Q: What does r2SCAN give for Sc3FeO [Pm-3m]?
A: The volume is 16.5 Å³ per atom.

Task: estimate the HSE06+D3(BJ) result for ordered Hf0.5Zr0.25Ti0.25Se2 [P3m1].
Answer: volume 23.0 Å³ per atom

Task: estimate the r2SCAN result for HfTi2 [P-6m2].
Answer: volume 18.7 Å³ per atom

Q: What does PBEsol give for CdZnGeSe4 [I-4]?
A: The volume is 24.7 Å³ per atom.

Task: estimate the HSE06+D3(BJ) result for TiPtS2Se2 [P-3m1].
Answer: volume 19.4 Å³ per atom

Q: What does HISS+SOC give for HfNbV4 [F-43m]?
A: The volume is 15.2 Å³ per atom.

Task: estimate the r2SCAN result for A15 Nb3Au (biaxial ε_∥ = +0.5%, (110) plane).
Answer: volume 17.8 Å³ per atom
Experiment gives unstrained Nb3Au (Pm-3n) a volume of 17.66 Å³/atom (diffraction).

Q: What does PET-MAD-S 1.6 (machine-learned potential) give for BaSe2 [I4/mcm]?
A: The volume is 31.7 Å³ per atom.
As measured, BaSe2 (C2/c) has a volume of 33.10 Å³/atom (diffraction).